Computed values

HSE06 predicts that MoLiO2 (space group R-3m, no. 166) has a calculated band gap of 2.83 eV. GW (G₀W₀@r2SCAN) gives PdLi2F6 (space group P42/mnm, no. 136) a calculated band gap of 5.83 eV. r2SCAN gives GaInV6 (space group Pm-3, no. 200) a calculated band gap of 0.00 eV. HSE06 predicts that Mn3Sb(PO4)4 (space group Cm) has a calculated band gap of 0.20 eV. HSE06 predicts that Ba4SbIBr2 (space group P2/m) has a calculated band gap of 0.00 eV. r2SCAN gives Pt2Ba5 (space group C2/c, no. 15) a calculated band gap of 0.00 eV. HSE06 predicts that VCuTe2 (space group P21/m, no. 11) has a calculated band gap of 0.00 eV. HSE06 gives ULaNaS4 (space group Imma, no. 74) a calculated band gap of 2.36 eV. HSE06 predicts that RuLaSr2O6 (space group P21/c, no. 14) has a calculated band gap of 2.57 eV. HSE06 predicts that Sb2S3 (antimony sulfide) (space group P21/m, no. 11) has a calculated band gap of 1.45 eV. Experiment gives Sb2S3 (orthorhombic stibnite, Pnma) a band gap of 1.7 eV (single crystal, optical absorption). HSE06 gives CrNiMg6O8 (space group P4/mmm, no. 123) a calculated band gap of 2.61 eV. HSE06 gives VTa2Zn2O8 (space group C2/c, no. 15) a calculated band gap of 2.33 eV. r2SCAN gives Zn3Au2Pd2 (space group C2/m, no. 12) a calculated band gap of 0.00 eV. HSE06 predicts that SrMn(SO4)2 (space group R-3) has a calculated band gap of 6.28 eV. HSE06 predicts that CaMnO5As (space group P212121, no. 19) has a calculated band gap of 3.01 eV. HSE06 gives Ce2PbRb2S6 (space group C2/m, no. 12) a calculated band gap of 1.88 eV.